DFT results

Compound; Symmetry; Theory; Remark; Result; expt.
Fe3ThN4; I-42m, tetragonal; r2SCAN; the magnetic order is undecided; "largest atomic moment 3.31 μB; magnetisation 0.08 T; size of the spin polarisation at Fermi level 49 %"; -
CsMn2AsS; Cmcm, orthorhombic; r2SCAN+rVV10; -; "largest atomic moment 3.92 μB; magnetisation 0.00 T; lead of parallel spins over the best other order -470 meV per magnetic atom"; -
rhombohedral iron(III) fluoride; R-3c, rhombohedral; PBE+U; -; "largest atomic moment 4.00 μB; magnetisation 0.00 T; lead of parallel spins over the best other order -173 meV per magnetic atom"; ordered moment = 4.45 μB (rhombohedral, for Fe, neutron diffraction), saturation magnetisation = 0.004 T (300 K, weak net moment of antiferromagnet)
YSc2UO6; Pmc21; r2SCAN; -; "largest atomic moment 2.24 μB; magnetisation 0.00 T; lead of parallel spins over the best other order -10 meV per magnetic atom"; -
manganese gallium selenide; I-4, tetragonal; r2SCAN+rVV10; -; "largest atomic moment 4.28 μB; magnetisation 0.00 T"; ordered moment = 4.8 μB (for Mn, neutron powder diffraction at 4.2 and 3 K)
Cs3Co4O8; P2; r2SCAN+U; -; "largest atomic moment 2.90 μB; magnetisation 0.04 T; lead of parallel spins over the best other order -376 meV per magnetic atom"; -
MgFe3O2(PO4)2; P21/c, monoclinic; r2SCAN+U; -; "largest atomic moment 3.90 μB; magnetisation 0.00 T; lead of parallel spins over the best other order -89 meV per magnetic atom"; -
PbMn2ThO6; Pmc21, orthorhombic; r2SCAN+rVV10; -; "largest atomic moment 3.38 μB; magnetisation 0.78 T; size of the spin polarisation at Fermi level 100 %; lead of parallel spins over the best other order 23 meV per magnetic atom"; -
NiVReO7; R3, rhombohedral; r2SCAN+U; the magnetic order is undecided; "largest atomic moment 1.67 μB; magnetisation 0.13 T; lead of parallel spins over the best other order 0.0 meV per magnetic atom"; -
NaMnSi2O6; C2/c, monoclinic; r2SCAN+U; -; "largest atomic moment 3.34 μB; magnetisation 0.44 T; lead of parallel spins over the best other order 2 meV per magnetic atom"; -
Na2MnP; P4/nmm, tetragonal; r2SCAN; -; "largest atomic moment 3.74 μB; magnetisation 0.00 T; size of the spin polarisation at Fermi level 0.0 %; lead of parallel spins over the best other order -502 meV per magnetic atom"; -
Cs6V2Br5F7; P4mm; r2SCAN+U; -; "largest atomic moment 1.50 μB; magnetisation 0.00 T; lead of parallel spins over the best other order -14 meV per magnetic atom"; -